{"compound": "β-trisilicon tetranitride", "space_group": "#176", "system": "ε_[0001] = -0.5%, uniaxial", "method": "GGA-PBE", "direction-averaged hole mass mh (harmonic mean) [m₀]": 1.049}
{"compound": "hexagonal-diamond germanium", "system": "under biaxial strain of -2% in the (0001) plane", "method": "Tersoff (force field)", "remark": "without LO-TO splitting", "top zone-centre optical mode [cm⁻¹]": 348, "experimental value": "unstrained Ge (4-layer polytype, P63/mmc): highest zone-centre phonon 299 cm⁻¹ (powder, Raman)"}
{"compound": "NbWO4", "space_group": "Pmn21", "system": "+3.6% biaxial strain in the (001) plane, other dimensions held", "method": "GGA-PBE", "mean nearest-neighbour distance [angstrom]": 2.045, "minimum first-shell distance around O [angstrom]": 2.019, "longest O bond length in the first coordination shell [angstrom]": 2.140}
{"compound": "caesium auride", "space_group": "#221", "system": "ε = -2.25% along [111], all other strain components zero", "method": "LDA", "calculated lowest direct band-gap energy E_dir [eV]": 0.932}
{"compound": "Nb2Ti2ZrN5", "space_group": "#44", "method": "r²SCAN", "mean density of states in a window of roughly ±0.2 eV centred on EF [states/eV per atom]": 0.442}
{"compound": "Ga4N", "space_group": "#215", "system": "in the Fe4N lattice", "method": "LDA", "mean nearest-neighbour distance [angstrom]": 1.750, "average first-shell bond length around the Ga site [angstrom]": 1.750}
{"compound": "SrGa2P2", "space_group": "P63/mmc", "method": "vdW-DF-C09", "remark": "without LO-TO splitting", "top zone-centre optical mode [cm⁻¹]": 315}
{"compound": "Co4Ir2MoW", "space_group": "#38", "system": "under +1.2% shear between [001] and [100]", "method": "GGA-PBEsol", "magnetization M [Bohr magnetons per atom]": 0.18}
{"compound": "sodium antimony hexafluoride", "space_group": "#225", "method": "GGA-PBEsol", "remark": "without LO-TO splitting", "top zone-centre optical mode [cm⁻¹]": 649}
{"compound": "CrVO3", "space_group": "R3c", "system": "+0.5% biaxial strain in the (0001) plane", "method": "GGA-PBEsol", "strain along the (0001) plane normal [%]": -0.516}
{"compound": "elemental selenium", "space_group": "#152", "method": "LDA", "calculated band gap [eV]": 0.38, "experimental value": "band gap 1.74 eV (hexagonal, 300 K, direct)"}
{"compound": "C49 TiSi2", "space_group": "Cmcm", "system": "+2% uniaxial strain along [010]", "method": "MACE-MPA-0 (machine-learned potential)", "volume per atom [Å³/atom]": 14.5, "experimental value": "unstrained TiSi2 (Fddd): volume 14.14 Å³/atom (diffraction)"}